Computed values

[SevenNet-0 (machine-learned potential)] Au1 Ga1 Mg1 in P-62m: average volume per atom = 18.1 Å3/atom; vs observed: volume = 17.62 Å³/atom (296 K, diffraction)